We ran r2SCAN+rVV10 on zinc blende gallium antimonide and found that its isotropic modulus of rigidity is 34.9 GPa, its orientation-averaged Young's modulus is 86.7 GPa, its isotropic transverse contraction ratio is 0.242, its c11 is 88.6 GPa, its c12 is 39.6 GPa and its c13 is 39.6 GPa. As measured, it has a shear modulus of 34.2 GPa (isotropic average of measured elastic constants), a Young's modulus of 85 GPa (polycrystal, 298 K), a Poisson's ratio of 0.3 (sphalerite), a C11 of 88.34 GPa (single crystal, 300 K) and a C12 of 41.2 GPa (302 K, ultrasonic pulse-echo).
We ran DFT-PBE on wurtzite AlN (P63mc) and found that its isotropic modulus of rigidity is 120 GPa, its orientation-averaged Young's modulus is 299 GPa, its isotropic transverse contraction ratio is 0.242, its c11 is 373 GPa, its c12 is 127 GPa and its c13 is 97.8 GPa. As measured, it has a shear modulus of 130 GPa, a Young's modulus of 308 GPa (298 K), a Poisson's ratio of 0.24 (ceramic, 298 K, hot-pressed), a C11 of 410 GPa, a C12 of 149 GPa (wurtzite, 298 K) and a C13 of 99 GPa (wurtzite, 298 K).
We ran LAK on inverse spinel nickel ferrite (Imma, #74) and found that its isotropic modulus of rigidity is 75.3 GPa, its orientation-averaged Young's modulus is 199 GPa and its isotropic transverse contraction ratio is 0.323. When NiFe2O4 (Fd-3m) is measured, the shear modulus is 73.4 GPa (polycrystal, 298 K), the Young's modulus is 180 GPa and the Poisson's ratio is 0.327 (polycrystal, 298 K).
We ran MS2 on B1 rubidium chloride and found that its isotropic modulus of rigidity is 8.45 GPa, its orientation-averaged Young's modulus is 21.7 GPa, its isotropic transverse contraction ratio is 0.282, its c11 is 38.8 GPa, its c12 is 5.5 GPa and its c13 is 5.5 GPa. In experiments on RbCl (Fm-3m), the shear modulus is 7.64 GPa (rock salt, 300 K, Hill average of single-crystal elastic constants, ultrasonic pulse), the Young's modulus is 21 GPa (cubic, polycrystal, 293 K), the Poisson's ratio is 0.297 (rock salt, 295 K, Hill average from single-crystal stiffnesses, ultrasonic pulse), the C11 is 36.34 GPa (NaCl structure, single crystal, 298 K, adiabatic, ultrasonic) and the C12 is 6.12 GPa (cubic, single crystal, 300 K).